First-principles data

According to HSE12s, ordered GaP$_{0.875}$As$_{0.125}$ (R3) has a theoretical largest eigenvalue gap in the neighborhood of the Fermi level of 0.720 eV and a theoretical highest occupied to lowest unoccupied eigenvalue gap of 0.720 eV. At the HSE06 level, a neutral O-site vacancy (site 1 of 3) in Na$_{4}$FeO$_{3}$ (Cc) (32-atom cell) (remark: doubtful: the moment doesn't fit the electron count, so bands are partly filled on this k-mesh) shows a theoretical largest eigenvalue gap in the neighborhood of the Fermi level of 0.905 eV, a theoretical highest occupied to lowest unoccupied eigenvalue gap of 0.000 eV, a total spin magnetic moment of the cell of 15 μB and a largest atomic spin magnetic moment of 3.407 μB. According to PBEsol, cubic MgO$_{2}$ has a theoretical largest eigenvalue gap in the neighborhood of the Fermi level of 3.955 eV and a theoretical highest occupied to lowest unoccupied eigenvalue gap of 3.955 eV. Experiment gives MgO2 (Pa-3) an optical gap of 4.41 eV (nanostructure, UV-Vis absorption). At the r2SCAN0 level, Sr substituting for Ca (site 2 of 2) in two-layer pseudowollastonite (CaSiO$_{3}$) (1 in 6) shows a theoretical largest eigenvalue gap in the neighborhood of the Fermi level of 7.662 eV and a theoretical highest occupied to lowest unoccupied eigenvalue gap of 7.662 eV. According to DD-r2SCANH, CaWO$_{4}$ (C2/c) has a theoretical largest eigenvalue gap in the neighborhood of the Fermi level of 6.711 eV and a theoretical highest occupied to lowest unoccupied eigenvalue gap of 6.711 eV. According to DD-r2SCANH, KSrSb (P6$_{3}$/mmc) (remark: doubtful: the step to a band edge, which was taken from another method's bands, may not hold here) has a theoretical largest eigenvalue gap in the neighborhood of the Fermi level of 1.483 eV and a theoretical highest occupied to lowest unoccupied eigenvalue gap of 1.483 eV. At the HSE06 level, a neutral S-on-Te antisite (site 4 of 6) in Cd8SSeTe6 (R3m) (48-atom cell) shows a theoretical largest eigenvalue gap in the neighborhood of the Fermi level of 1.077 eV and a theoretical highest occupied to lowest unoccupied eigenvalue gap of 1.077 eV. According to HSE06, Sr substituting for Ba in BaLa2ZnO5 (I4/mcm) (1 in 4) has a theoretical largest eigenvalue gap in the neighborhood of the Fermi level of 4.700 eV and a theoretical highest occupied to lowest unoccupied eigenvalue gap of 4.700 eV. Experiment gives BaLa2ZnO5 (I4/mcm) an optical gap of 4.7 eV (roughly, from a Tauc plot for an indirect gap, at an unstated temperature, by diffuse reflectance, on a powder). At the HSE06 level, TiGe$_{3}$O$_{8}$ (P2/m) shows a theoretical largest eigenvalue gap in the neighborhood of the Fermi level of 3.177 eV and a theoretical highest occupied to lowest unoccupied eigenvalue gap of 3.177 eV. According to RS-DDH, Ni substituting for Zr in monoclinic ZrO$_{2}$ (1 in 8) (remark: doubtful) has a theoretical largest eigenvalue gap in the neighborhood of the Fermi level of 2.741 eV. Measurements on undoped ZrO2 (P21/c) find a band gap of 5.5 eV. According to mBEEF, ordered ZnSn$_{0.5}$Ge$_{0.5}$N$_{2}$ (Pmn2$_{1}$) has a theoretical largest eigenvalue gap in the neighborhood of the Fermi level of 0.961 eV and a theoretical highest occupied to lowest unoccupied eigenvalue gap of 0.961 eV. According to HSE06, Ge substituting for As in chalcopyrite CdSiAs$_{2}$ (I$\bar{4}$2d) (1 in 16) has a theoretical largest eigenvalue gap in the neighborhood of the Fermi level of 0.722 eV, a theoretical highest occupied to lowest unoccupied eigenvalue gap of 0.431 eV, a total spin magnetic moment of the cell of 1 μB and a largest atomic spin magnetic moment of 0.250 μB. Experimentally, undoped CdSiAs2 (I-42d) has a band gap of 1.6 eV. According to GW (G0W0@PBEsol), Sr$_{3}$Sc$_{2}$Cu$_{2}$O$_{5}$Se$_{2}$ (I4/mmm) has a theoretical largest eigenvalue gap in the neighborhood of the Fermi level of 2.498 eV and a theoretical highest occupied to lowest unoccupied eigenvalue gap of 2.498 eV. Experiment gives it a band gap of 2.9 eV. According to HSE06, Pb substituting for Sn in stannite-type Cu$_{2}$HgSnS$_{4}$ (1 in 4) has a theoretical largest eigenvalue gap in the neighborhood of the Fermi level of 0.382 eV and a theoretical highest occupied to lowest unoccupied eigenvalue gap of 0.382 eV. Measurements on undoped Cu2HgSnS4 (I-42m) find an optical gap of 0.9 eV (at an unstated temperature). According to HISS, As substituting for Sb in Sb$_{2}$STe$_{2}$ (R$\bar{3}$m) (1 in 14) has a theoretical largest eigenvalue gap in the neighborhood of the Fermi level of 0.630 eV and a theoretical highest occupied to lowest unoccupied eigenvalue gap of 0.630 eV. According to LDA, K substituting for Rb (site 2 of 2) in ordered Cs$_{0.2}$Rb$_{0.8}$Br (Immm) (1 in 12) has a theoretical largest eigenvalue gap in the neighborhood of the Fermi level of 4.256 eV and a theoretical highest occupied to lowest unoccupied eigenvalue gap of 4.256 eV.